Within DFT-PBE, Cu4NaS3 (Cmcm, no. 63) is found to have a mean atomic volume of 18 A^3/atom.

Within DFT-r2SCAN, BaH2O14P4Si (P-1, no. 2) is found to have a mean atomic volume of 12 A^3/atom. Measurements on it find a volume of 11.63 Å³/atom (diffraction).

F4MgSr (Cmcm, no. 63) was studied in DFT-r2SCAN, where its mean atomic volume equals 14 A^3/atom. As measured, F4MgSr (P21) has a volume of 13.31 Å³/atom (298 K, diffraction).

CuLuSeTe (P2_1/m, no. 11) was studied in DFT-r2SCAN, where its mean atomic volume equals 26 A^3/atom.

MgPtTe (F-43m) was studied in DFT-r2SCAN, where its mean atomic volume equals 21 A^3/atom.

Within r²SCAN+rVV10, BeF3Na (Cc, no. 9) is found to have a mean atomic volume of 12 A^3/atom.

LiN3Si2 (Cmc2_1, no. 36) was studied in BEEF-vdW, where its mean atomic volume equals 10 A^3/atom.

KTh2Sb4Te2 (I4/mmm) was studied in r²SCAN+rVV10, where its mean atomic volume equals 32 A^3/atom.

Ba3H4O5 (P-3m1, no. 164) was studied in optB86b-vdW, where its mean atomic volume equals 16 A^3/atom.

Li9Y (R-3m, no. 166) (spin polarization neglected) was studied in DFT-r2SCAN, where its mean atomic volume equals 23 A^3/atom.

SSe2Zr (P2_1/m, no. 11) was studied in HSE06+D3, where its mean atomic volume equals 22 A^3/atom.

Cl3MgTl (Pnma, no. 62) was studied in r²SCAN+rVV10, where its mean atomic volume equals 24 A^3/atom.

K2PdBi (Cmcm) was studied in r²SCAN+rVV10, where its mean atomic volume equals 32 A^3/atom.

Al2ScSi (I4/mmm, no. 139) was studied in DFT-r2SCAN, where its mean atomic volume equals 17 A^3/atom.

LaN2Zr (P6_3/mmc, no. 194) was studied in r²SCAN+rVV10, where its mean atomic volume equals 14 A^3/atom.

Within DFT-r2SCAN, Mo3Se3Tl (P6_3/m, no. 176) is found to have a mean atomic volume of 23 A^3/atom.

In2S3SeZn (P2_1/m, no. 11) was studied in DFT-r2SCAN, where its mean atomic volume equals 24 A^3/atom.

Within r²SCAN+rVV10, Li5O5Sb (C2/m, no. 12) is found to have a mean atomic volume of 10 A^3/atom. As measured, it has a volume of 9.64 Å³/atom (diffraction).

HfMoNi6 (P-6m2) was studied in DFT-r2SCAN, where its mean atomic volume equals 12 A^3/atom.

Within r²SCAN+rVV10, tetragonal zircon BiO4V (I4_1/amd, no. 141) is found to have a mean atomic volume of 14 A^3/atom. Measurements on it find a volume of 14.63 Å³/atom (diffraction).

Within r²SCAN+rVV10, CsIO3 (R3m, no. 160) is found to have a mean atomic volume of 20 A^3/atom. In the lab, it shows a volume of 20.37 Å³/atom (296 K, diffraction).

Within DFT-r2SCAN, BaTiO3 (P4bm) is found to have a mean atomic volume of 13 A^3/atom. In experiments on BaTiO3 (R3m), the volume is 12.84 Å³/atom (diffraction).

Within DFT-PBEsol, LiCuGa (P63/mmc) is found to have a mean atomic volume of 13 A^3/atom.

Within r²SCAN+rVV10, Rb2CuVS4 (Fddd) is found to have a mean atomic volume of 26 A^3/atom. As measured, Rb2CuVS4 (Fddd) has a volume of 26.55 Å³/atom (293 K, diffraction).